Calculated properties

| Formula | Symmetry | Theory | Bulk modulus (K) [GPa] | Modulus of rigidity (G) [GPa] | Modulus of elasticity [GPa] | measured |
|---|---|---|---|---|---|---|
| Li2MnV3O8 | R3, rhombohedral | DFT (r2SCAN) | 106 | 50 | 130 | - |
| stetindite (CeSiO4) | - | DFT (r2SCAN) | 168 | 62 | 165 | bulk modulus = 171 GPa (zircon, powder, 300 K, high-pressure synchrotron XRD) |
| monoclinic LiYO2 | - | DFT (r2SCAN) | 112 | 50 | 132 | - |
| MgCr2O4 | Fd-3m, cubic | DFT (r2SCAN) | 188 | 75 | 198 | bulk modulus = 189 GPa (spinel) |
| V8O | P42/mnm | DFT (r2SCAN) | 211 | 72 | 193 | - |
| Ca3Mo2O7 | Cmc21 | DFT (r2SCAN) | 157 | 67 | 177 | - |
| NiWO4 | P2/c | DFT (r2SCAN) | 175 | 75 | 196 | bulk modulus = 137 GPa (monoclinic wolframite, powder, high-pressure synchrotron XRD) |
| SrV2O5 | Pmmn, orthorhombic | DFT (r2SCAN) | 71 | 46 | 113 | - |
| Y2Mn2O7 | Fd-3m, cubic | DFT (r2SCAN) | 211 | 121.5 | 306 | - |